Formula & Space group & System & Functional & Remark & Result & lab value \\
\hline
WReS₃Se & Cm & 2D sheet, 1L nanosheet & LDA & - & DOS within ~0.2 eV of EF 0.547 states/eV per atom & - \\
VCoNi3Si7 & Amm2 & Sb substituting for Si (site 3 of 5), 1 in 14 & LDA & doubtful: it includes the strain energy of another functional's geometry & ΔE_sub 1.90 eV & - \\
Cs₄Mg₂SnSi & Amm2 & - & HSE06 & - & mass density 3.320 g cm⁻³; mean nearest-neighbor separation 3.317 Å; a 6.853 Å; lattice parameter b 11.99 Å; lattice parameter c 8.854 Å; Si–neighbour distance averaged over the 2 closest atoms 2.572 Å & - \\
Hf4RuZn3 & P4/mmm & (110) surface, 11.5 Å film & SG4 & doubtful: it includes the strain energy of another functional's geometry & surface energy σ 2.05 J m⁻² & - \\
barium iridate (BaIrO₃) & P6₃mc & (101̄0) surface, 4.9 Å thin film & HSE06 & - & work function φ 3.12 eV & - \\
molybdenum trioxide-II & - & - & r2SCAN+rVV10 & - & a 3.903 Å; lattice parameter b 3.687 Å; lattice parameter c 7.036 Å; mass density 4.858 g cm⁻³; mean nearest-neighbor separation 1.760 Å; Mo–neighbour distance averaged over the 4 closest atoms 1.826 Å & a = 3.954, b = 3.687, c = 7.095 Å (on the paper's own axes); MoO3 (molybdite, Pnma): density = 4.71 g/cm³ (299 K, X-ray density) \\
FeCo₂Si & Fm3̄m & - & PBEsol+DMFT & - & largest long-lived d-shell local moment in the paramagnetic state 2.477 Bohr magnetons; largest instantaneous d-electron local moment 2.692 Bohr magnetons & - \\
CrB2 & P63/mmc & - & r2SCAN & - & a 2.902 Å; lattice parameter c 12.73 Å & - \\
Sr₃RuO₅ & Immm & - & SevenNet-0 (machine-learned potential) & - & volume 15.0 Å^3/atom & - \\
Cs2InCrCl6 & Fm-3m & - & r2SCAN & not the ground state & volume 30.3 Å^3/atom & - \\
(112̄0) Al₄AsSb₃ surface & P3m1 & 4.3 Å thin film & r2SCAN & - & conduction band minimum below the vacuum level 3.72 eV & - \\
Pb₇Se₃Te₄ & Cm & cadmium atom occupying a lead lattice site (site 2 of 7), site fraction 1/21 & SOGGA11 & - & calculated max. energy gap near EF 0.459 eV; calculated ε(lowest unoccupied) − ε(highest occupied) 0.459 eV & - \\
Fe₈S₄Te₃Se & I4mm & - & PET-OMat-S (machine-learned potential) & doubtful: it includes the strain energy of another functional's geometry & alloy formation enthalpy from the P4mm parent compounds Fe₂SSe and Fe₂STe -0.902 meV/atom & - \\
Bi2I5Br & P1 & - & PET-OMAD-S+D3(BJ) (machine-learned potential) & - & enthalpy of formation -0.85 eV per atom & - \\
SrAuSbTe₃ & P2₁/m & - & r2SCAN & - & calculated bandgap 0.50 eV & - \\
Ti₂Sn & P6₃/mmc & - & optB86b-vdW & - & DOS within ~0.4 eV of EF 0.944 states/eV per atom & - \\
(1 0 1) Ni₂AuIn₂ surface & P4/mbm & 12.0 Å thin film & AM05 & - & work function φ 4.12 eV & - \\
Hf₄S₅Te₃ & Pm & neutral hafnium self-interstitial, 24-atom supercell & rVV10 & - & DOS within ~0.4 eV of EF 0.415 states/eV per atom & - \\
(0 0 1) Ta₂MoO₆ surface & P4₂/mnm & 4.3 Å thin film & PET-MAD-S 1.6 (machine-learned potential) & - & surface energy σ 2.37 J m⁻² & - \\
In₃As₂P & Cmc2₁ & - & GFN1-xTB (tight binding) & - & bulk modulus B 58 GPa & - \\
Mg₂RhAu & Fm3̄m & - & r2SCAN & - & DOS within ~0.4 eV of EF 0.369 states/eV per atom & - \\
Ta₆VRu & I4/mmm & tungsten atom occupying a vanadium lattice site, site fraction 1/4 & HSE06 & - & ΔE_sub -0.20 eV & - \\
BaCuSe₂ & - & (001)-oriented film, ~9 Å thick, indexed on the ordered crystal's axes, outermost Se replaced by S & LDA & - & DOS within ~0.2 eV of EF 0.399 states/eV per atom & - \\
MnAu₇ & I4/mmm & neutral manganese antisite on the gold site (site 2 of 3), 32-atom supercell & PBEsol+DMFT & - & largest long-lived d-shell local moment in the paramagnetic state 3.912 Bohr magnetons; largest instantaneous d-electron local moment 3.995 Bohr magnetons & - \\